DFT results

Experiment gives Cu1 S1 Tl1 (P4/nmm) a formation enthalpy of -88.31 kJ/mol (298 K, EMF of cells with a Cu+ solid electrolyte). With r2SCAN, we obtain for Cu1 S1 Tl1 (P4/nmm, #129) an E_form of -0.34 eV per atom.

Calculations on Na1 O2 V1 (R3̄m, #166) with r2SCAN+U yield an E_form of -2.35 eV per atom.

With PBE, we obtain for Cr3 N4 V1 (P6̄m2, #187) an E_form of -0.67 eV per atom.

Calculations on NaMnO₄ (sodium permanganate) (I4₁/a, #88) with PBE yield an average volume per atom of 14.0 Å³/atom.

In experiments on RbI (rocksalt, Fm-3m), the band gap is 6.1 eV. Calculations on RbI (rubidium iodide) (P6₃/mmc, #194) with r2SCAN+rVV10 yield a calculated Eg^dir of 4.35 eV.

With r2SCAN, we obtain for wurtzite-stannite Ag₂HgGeS₄ an E_form of -0.30 eV per atom.

With r2SCAN+D3, we obtain for Li2 S3 Zr1 (C2/m, #12) an E_form of -1.76 eV per atom.

Calculations on Ba6 Cd2 Ni1 (I4/m, #87) with r2SCAN yield a calculated Eg of 0.00 eV.

With r2SCAN+rVV10, we obtain for Ni2HfS4 (C2/m) an average volume per atom of 17.3 Å³/atom.

Calculations on In2 O12 Te1 Ti3 (Cmm2, #35) with r2SCAN yield a calculated Eg of 2.21 eV.

Calculations on Ba3TiTe5 (P63/mcm) with PBE yield an average volume per atom of 34.0 Å³/atom.

Calculations on Am1 Fe1 O3 (Pnma, #62) with r2SCAN+U yield a magnetic moment per atom of 1.20 Bohr magnetons per atom.

With r2SCAN+U+rVV10, we obtain for Mn2O(SeO3)2 (Cm) an E_form of -1.26 eV per atom.

Calculations on Li1 Mg1 Pt1 Sb1 (F4̄3m, #216) with r2SCAN yield a magnetic moment per atom of 0.00 Bohr magnetons per atom.

Calculations on Ag1 In1 S1 Se1 (I2₁2₁2₁, #24) with r2SCAN yield a crystal density of 5.28 g cm⁻³, a signed distance to the hull of all other phases (positive above) of 2 meV/atom and a cohesive energy of 3.24 eV per atom.

Calculations on Al4 Ce1 Fe5 (R3̄m, #166) with PBE yield an E_form of -0.20 eV per atom.

With PBE, we obtain for Cs8 In3 Tl3 (R3, #146) a crystal density of 3.28 g cm⁻³, a signed distance to the hull of all other phases (positive above) of 57 meV/atom, a cohesive energy of 1.40 eV per atom and a density of states at the Fermi energy of 1.13 per eV per atom.

With r2SCAN, we obtain for Mn5Co3As2 (P42/mmc) an average volume per atom of 13.3 Å³/atom.

With r2SCAN, we obtain for Cl1 Cr2 Cu1 Se2 Te1 (P4₁, #76) a calculated Eg of 0.51 eV.

Calculations on Cr3 F4 O2 (P4₁2₁2, #92) with r2SCAN+rVV10 yield an average volume per atom of 11.0 Å³/atom.

In experiments on NaMgF3 (orthorhombic perovskite, Pnma), the shear modulus is 46.7 GPa (single crystal, 298 K, isotropic average). Calculations on NaMgF3 (Pm-3m) with r2SCAN yield a modulus of rigidity (G) of 48.4 GPa and a Young's modulus (Y) of 121 GPa.

In experiments on Ba2YNbO6 (Fm-3m), the highest zone-centre phonon is 806 cm⁻¹ (powder, Raman). Calculations on double perovskite BYNO with r2SCAN, harmonic yield a minimum optical phonon frequency at q = 0 (r2SCAN, imaginary given as negative) of -79 1/cm, a highest zone-centre mode frequency from r²SCAN, neglecting LO–TO splitting of 808 1/cm, a lowest r2SCAN vibrational frequency among modes that double the unit cell (negative for an imaginary mode) of -21 1/cm, a r2SCAN imaginary soft-mode frequency (most negative value, 0 if none) of -79 1/cm, a maximum phonon frequency (r2SCAN) of 808 1/cm and an ω_tilt of the octahedra in r2SCAN (< 0 if imaginary) of -79 1/cm.

Calculations on Ag1 Br6 Na1 Pd1 (R3, #146) with HSE06 yield a calculated Eg^dir of 1.59 eV.

With HSE06, we obtain for As3 Cu4 P5 Si1 (P1̄, #2) a calculated Eg^dir of 1.94 eV and a signed distance to the hull of all other phases (positive above) of 21 meV/atom.